AM05 run on LiAg2Ge in Fm-3m, cubic finished: D(E) averaged from about 0.2 eV below to about 0.2 eV above E_F = 0.242 states/eV per atom, mean Fermi speed = 10.48 10⁵ m/s
rSCAN run on Rb2CuAgZn2Se4 in C2/m, monoclinic (remark: doubtful: it includes the strain energy of another functional's geometry) finished: formation energy referenced to the Cmme phases of RbAgZnSe2 and RbCuZnSe2 = -0.805 meV per atom
HSE06 run on GaScIn2N4 in Cm, monoclinic finished: theoretical band gap = 2.09 eV
GAM run on calcium tellurate (CaTeO4) in P2/c, monoclinic finished: direction-averaged optical dielectric constant = 3.662, orientationally averaged refractive index in the long-wavelength limit = 1.914
r2SCAN run on KNaCu2Br4 in I222, orthorhombic finished: total (electronic + ionic) dielectric constant = 6.3
PET-OMat-S (machine-learned potential) run on Fe2Rh4SnPb in Cmmm, orthorhombic finished: E_f = -0.11 eV/atom
PET-OMAD-S (machine-learned potential) run on HgCd2S2Se in I-4m2, tetragonal finished: volume = 26.0 A^3/atom
r2SCAN run on Ba3GaO5 in I4/mcm finished: theoretical band gap = 0.00 eV
PET-OMat-S (machine-learned potential) run on Ag2PbO2 in C2/c, -1.2% biaxial strain in the (010) plane finished: energy relative to the unstrained structure = 1.310 meV per atom, avg. in-plane stress (+ = tension) = -0.932 GPa
r2SCAN run on Pt2CuZn in Cmmm finished: E_f = -0.41 eV/atom
PBEsol run on alpha-quartz silica finished: relative total energy (C2221 phase taken as zero) = -0.640 meV per atom
HSE06 run on La3Tl3SeS2Te3 in Cm finished: theoretical band gap = 2.05 eV
r²SCAN+D3(BJ)+SOC run on YAu2AgGa2 in P-3m1, trigonal finished: E_f = -0.56 eV/atom
r2SCAN run on SrCa2AuN in P4/mmm finished: volume = 23.9 A^3/atom
PBEsol run on SiC in Imm2 (remark: without LO-TO splitting) finished: maximum zone-center phonon frequency (no LO-TO splitting) = 917 cm⁻¹; vs experiment: SiC (3C (zinc blende), F-43m): highest zone-centre phonon 797.5 cm⁻¹ (292 K, FTIR reflectance)
PBEsol run on TiNiIn5 in P4/mmm, tetragonal finished: E_f = -0.09 eV/atom
PBEsol run on copper dialuminide (CuAl2) in Immm, orthorhombic finished: transverse wave speed c_T in a polycrystalline solid = 2.747 km s⁻¹, Debye temperature from elastic constants = 379.0 K; vs experiment: CuAl2 (I4/mcm): Debye temperature 402 K (single crystal, from elastic constants, pulse-echo-overlap elastic constants at 4.2 K)
PBEsol run on Al3N2P in P3m1, trigonal finished: incompressibility = 130 GPa
r2SCAN run on Ca2Rh3As in R-3m, rhombohedral, ε_biax = -0.5% in the (0001) plane finished: strain perpendicular to the (0001) plane = 0.389 %
SCAN run on GaSeCl in P21/m (remark: doubtful: it includes the strain energy of another functional's geometry) finished: E_f = -0.94 eV/atom
r2SCAN run on CuAlSeTe in Cc, monoclinic finished: average electron effective mass = 0.14 m₀
optB86b-vdW run on thortveitite-type indium disilicate, uniaxially strained by +1% along [001] finished: volume = 12.2 A^3/atom; vs experiment: unstrained In2Si2O7 (C2/m): volume 11.89 Å³/atom (300 K, diffraction)
HSE06+BSE run on Sr2Al2Si2PN5 in P1, triclinic finished: 589 nm refractive index with excitonic contributions included = 2.530
optPBE-vdW run on barium hexafluorostannate (BaSnF6) in R-3m, rhombohedral finished: E_f = -3.25 eV/atom